Simulation summary

[PET-OMat-S (machine-learned potential)] Sn₆SiGe₃ [Pm, No. 6]: volume = 30.9 Å³ per atom
[PBEsol] In4PAs2Sb [Pm]: volume = 29.1 Å³ per atom
[PBEsol] GaAl₂P₃ [Imm2, No. 44]: volume = 20.4 Å³ per atom
[MACE-MPA-0 (machine-learned potential)] Mg₃ZnO₄ [R-3m, No. 166]: volume = 9.8 Å³ per atom
[WC] HfNbGe₄ [F222, No. 22]: volume = 16.6 Å³ per atom
[PBE] TiSn₂O₆ [C222, No. 21]: volume = 22.4 Å³ per atom
[MACE-MPA-0 (machine-learned potential)] Cs₂LiGaCl₆ [R-3m, No. 166]: volume = 28.1 Å³ per atom
[MACE-MPA-0 (machine-learned potential)] B3P2As [I-4m2]: volume = 12.3 Å³ per atom
[GFN1-xTB (tight binding)] Si₇Ge [P-43m, No. 215]: volume = 22.3 Å³ per atom
[SevenNet-0 (machine-learned potential)] Ti₂N₂O [Cmc2₁, No. 36]: volume = 16.5 Å³ per atom
[PBEsol] HfZr₃NbC₃N₂ [Imm2, No. 44]: volume = 11.9 Å³ per atom
[MEAM (force field)] MnFe3 [Pm-3m]: volume = 11.9 Å³ per atom
[PET-OMat-S (machine-learned potential)] AgPdMn₂As₂ [P-4m2, No. 115] (remark: not the ground state): volume = 16.9 Å³ per atom
[PBE+D3(BJ)] 4H-plumbous iodide: volume = 41.9 Å³ per atom; vs measured: volume 41.84 Å³/atom (diffraction)
[PBEsol] WCr₂Si₆ [C222, No. 21]: volume = 12.3 Å³ per atom
[rigid-ion Morse (force field)] α-quartz GeO2 [P3221]: volume = 16.6 Å³ per atom; vs measured: volume 13.54 Å³/atom (298 K, diffraction)